Calculated properties

Q: What does DFT (r2SCAN) give for GaHf11N12 (Amm2)?
A: The atomic volume is 13.0 Å³/atom.

Task: estimate the rev-vdW-DF2 result for NaTl3OBr2 (Imm2).
Answer: atomic volume 30.6 Å³/atom

Task: estimate the DFT (r2SCAN) result for AgTaS3 (Cmcm).
Answer: atomic volume 18.6 Å³/atom
In the lab, it shows a volume of 18.39 Å³/atom (diffraction).

Q: What does r2SCAN+rVV10 give for KLuSnO4 (Pmmn)?
A: The atomic volume is 16.6 Å³/atom.

Q: What does DFT (r2SCAN) give for La2NH (R-3m)?
A: The atomic volume is 18.5 Å³/atom.

Task: estimate the rev-vdW-DF2 result for PbSbO2Cl (I4mm).
Answer: atomic volume 18.7 Å³/atom
Experimentally, PbSbO2Cl (Cmcm) has a volume of 18.69 Å³/atom (diffraction).

Task: estimate the r2SCAN+D4 result for cadmium chloride (P4_2/nmc).
Answer: atomic volume 24.8 Å³/atom
Experimentally, CdCl2 (R-3m) has a volume of 24.94 Å³/atom (diffraction).

Task: estimate the DFT-PBE result for protactinium pentoxide (C2/c).
Answer: atomic volume 16.1 Å³/atom

Q: What does DFT (r2SCAN) give for Ca3Cu2Si2 (P-3m1)?
A: The atomic volume is 25.1 Å³/atom.

Q: What does rev-vdW-DF2 give for YSBr (Pmmn)?
A: The atomic volume is 29.2 Å³/atom.

Task: estimate the r2SCAN+rVV10 result for LaPt (Cmcm).
Answer: atomic volume 24.9 Å³/atom

Task: estimate the DFT-PBE result for Ni2PtBe2 (P4/nmm) (nonmagnetic calculation).
Answer: atomic volume 10.4 Å³/atom